Computed values

The (011̄2) facet of delafossite ScCuO₂ (No. 166) was studied in the study of adsorption in HSE06+D4 (starting from r²SCAN's structures), where its H adsorption energy (HSE06+D4) equals 1.11 eV.
Within the Hubbard-I limit (on PBEsol, with multiplets scaled to measurement), Er₂O₂Se (No. 164) is found to have a valency of the f-element ion within the Hubbard-I approximation of 3 and a Hubbard-I excitation energy for fⁿ → fⁿ⁺¹ + valence-band hole of 5.5 eV.
Within DFT (r2SCAN), ScTa4C5 (R-3m) is found to have a ρ of 12.14 g/cc, a formation energy ΔEcp relative to the most competing phases of 34 meV atom⁻¹, a cohesive energy (E_coh) of 8.15 eV atom⁻¹ and a DOS(EF) of 0.26 per eV per atom.
Within DFT (r2SCAN), the (100) facet of Gd₂RaO₄ (No. 62) (no spin) is found to have a surface energy γ of 0.84 J m-2.